{"compound": "Hf2TiSiO8", "space_group": "Cmm2", "system": "-3% biaxial strain in the (001) plane, other dimensions held", "method": "SevenNet-0 (machine-learned potential)", "strain energy [meV/atom]": 30.15, "half-trace of the in-plane stress tensor (compression negative) [GPa]": -15.82}
{"compound": "Mo3NbCN3", "space_group": "P3m1, #156", "system": "under biaxial strain of +0.8% in the (0001) plane", "method": "AM05", "theoretical band-gap energy [eV]": 0.00}
{"compound": "InCu2BSe4", "space_group": "C2, #5", "method": "optPBE-vdW", "50th-percentile optical transition energy [eV]": 3.753}
{"compound": "NbNiGe2", "space_group": "P4/nmm, #129", "system": "AFM, alternating (001) planes", "method": "DFT-r2SCAN", "net magnetic moment μ [μB per atom]": 0.00}
{"compound": "Sn2Cd2SeTe3", "space_group": "I4/mmm", "method": "PET-MAD-S 1.6 (machine-learned potential)", "enthalpy of formation [eV/atom]": -0.38}
{"compound": "KNaLiCu3P2", "space_group": "R3m", "method": "MS2", "electron band mass [m_0]": 0.15}
{"compound": "HgCd2Mg2Te5", "space_group": "Cm, #8", "system": "under biaxial strain of -2% in the (001) plane", "method": "DFT-r2SCAN", "lattice parameter a [Å]": 14.96, "cell length b [Å]": 4.531, "c-axis length [Å]": 11.36, "ρ [g/cm³]": 5.420, "⟨dNN⟩ [Å]": 2.792, "shortest Cd–neighbor distance in the first coordination shell [Å]": 2.818}
{"compound": "NiLaO6Cl", "space_group": "P312, #149", "method": "HISS", "remark": "not the ground state; without LO-TO splitting", "highest-frequency Γ mode without LO–TO splitting [cm⁻¹]": 788}
{"compound": "Ni2Li", "space_group": "Imma, #74", "method": "DFT-PBEsol", "net magnetic moment μ [μB per atom]": 0.26}
{"compound": "ZnAg2Hf2F14", "space_group": "C2/m, #12", "method": "DFT-HSE06", "theoretical smallest valence-to-conduction band gap at the same k-point [eV]": 1.374}
{"compound": "magnesium metagermanate ilmenite", "system": "uniaxially strained by -1% along [1-100]", "method": "PET-OMAD-S (machine-learned potential)", "cell volume per atom [Å3/atom]": 9.7, "experimental value": "unstrained MgGeO3 (R-3): volume 9.67 Å³/atom (diffraction)"}
{"compound": "Hg4PbS5", "space_group": "I4/mmm, #139", "method": "vdW-DF", "enthalpy of formation [eV/atom]": -0.34}
{"compound": "Zn3NaKO4", "space_group": "Cm, #8", "system": "under biaxial strain of +2.25% in the (001) plane", "method": "MACE-MPA-0 (machine-learned potential)", "cell volume per atom [Å3/atom]": 14.4}
{"compound": "FePt2Ni", "space_group": "P4/mmm", "system": "+1.5% biaxial strain in the (001) plane, other dimensions held", "method": "LDA (VWN)", "theoretical band-gap energy [eV]": 0.00}
{"compound": "Zr2Br5Cl", "space_group": "Amm2, #38", "method": "r²SCAN+D3(BJ)", "enthalpy of formation [eV/atom]": -1.85}
{"compound": "Al4NiPt2Ru", "space_group": "Cmmm, #65", "system": "under biaxial strain of -2% in the (010) plane", "method": "DFT (LDA)", "N(E) within ~0.2 eV of EF [states/eV per atom]": 0.282}
{"compound": "Cu2SiTe3", "space_group": "Cm, #8", "system": "ordered variant in Imm2", "method": "DFT-HSE06", "theoretical band-gap energy [eV]": 0.00}
{"compound": "hexagonal zinc metatitanate", "method": "DFT-PBEsol", "remark": "doubtful", "electron band mass [m_0]": 3.25}
{"compound": "Al10WTa", "space_group": "P312, #149", "method": "AM05", "N(E) within ~0.4 eV of EF [states/eV per atom]": 0.376}
{"compound": "ZrPd5Ag2", "space_group": "I4/mmm", "method": "DFT-PBEsol", "enthalpy of formation [eV/atom]": -0.46}
{"compound": "Hg7CdTe8", "space_group": "C2/m, #12", "system": "under an applied pressure of 2 GPa", "method": "DFT-PBEsol", "N(E) within ~0.4 eV of EF [states/eV per atom]": 0.476}
{"compound": "ZrTi3Si3Ge", "space_group": "Pm", "system": "+3.6% shear strain between [100] and [010]", "method": "DFT (LDA)", "N(E) within ~0.2 eV of EF [states/eV per atom]": 0.400}
{"compound": "BaSn3S4", "space_group": "Cmmm", "method": "optB88-vdW", "remark": "doubtful: it includes the strain energy of another functional's geometry", "enthalpy of formation [eV/atom]": -1.01}
{"compound": "AlInBSb3", "space_group": "P1, #1", "system": "Cm chemical order, 71% hetero-pairs", "method": "DFT-PBEsol", "theoretical band-gap energy [eV]": 0.00}
{"compound": "AlAuO2", "space_group": "I-42d, #122", "method": "DFT (LDA)", "cell volume per atom [Å3/atom]": 12.3}
{"compound": "Mg6Te5Se", "space_group": "C2/m", "method": "revTPSS", "theoretical smallest valence-to-conduction band gap at the same k-point [eV]": 0.761}
{"compound": "MgAl2SiO6", "space_group": "P-3m1", "method": "rev-vdW-DF2", "strong-absorption onset (α = 10 μm⁻¹) [eV]": 5.676, "power reflection coefficient at 589 nm [%]": 8.457, "index of refraction at 589 nm": 1.820, "Im(ñ) at 589 nm": 0.005, "index of refraction at 193 nm": 2.046, "Im(ñ) at 193 nm": 0.277}
{"compound": "Al6CuNiIr2", "space_group": "Amm2, #38", "system": "under an applied pressure of 10 GPa", "method": "DFT-r2SCAN", "lattice parameter a [Å]": 4.325, "cell length b [Å]": 4.327, "c-axis length [Å]": 13.72, "ρ [g/cm³]": 8.648, "⟨dNN⟩ [Å]": 2.506, "shortest Ni–neighbor distance in the first coordination shell [Å]": 2.465}
{"compound": "In4GaP3As2", "space_group": "Imm2", "system": "+2% biaxial strain in the (001) plane", "method": "DFT-PBEsol", "remark": "doubtful: the gap is so narrow that the bands may be crossed or inverted", "theoretical smallest valence-to-conduction band gap at the same k-point [eV]": 0.136}
{"compound": "Ga2Cu2Ba", "space_group": "P4/nmm, #129", "method": "HSE12", "N(E) within ~0.2 eV of EF [states/eV per atom]": 0.331}
{"compound": "NiFeCu2Zr8", "space_group": "P422, #89", "system": "applied [001]–[110] shear of +5.4%", "method": "DFT-HSE06", "N(E) within ~0.4 eV of EF [states/eV per atom]": 0.837, "strain energy [meV/atom]": 3.628, "shear stress component [GPa]": 1.189}
{"compound": "Li2Si3O7", "space_group": "Pbcm", "system": "-0.8% uniaxial strain along [100]", "method": "DFT-HSE06", "electron band mass [m_0]": 0.54}